Formula, Space group, Case, Functional, Result, observed
trigonal Ca₂HgZn₃O₆, No. 156, -, HSE06, ΔEf -1.7 eV atom⁻¹, -
β′-molybdic anhydride, -, applied [010]–[001] shear of +6.75%, PBE0+SOC, theoretical minimum direct energy gap 3.641 eV, "MoO3 (orthorhombic alpha-MoO3, Pnma): smallest direct gap = 3.2 eV (nanostructure, diffuse reflectance spectroscopy)"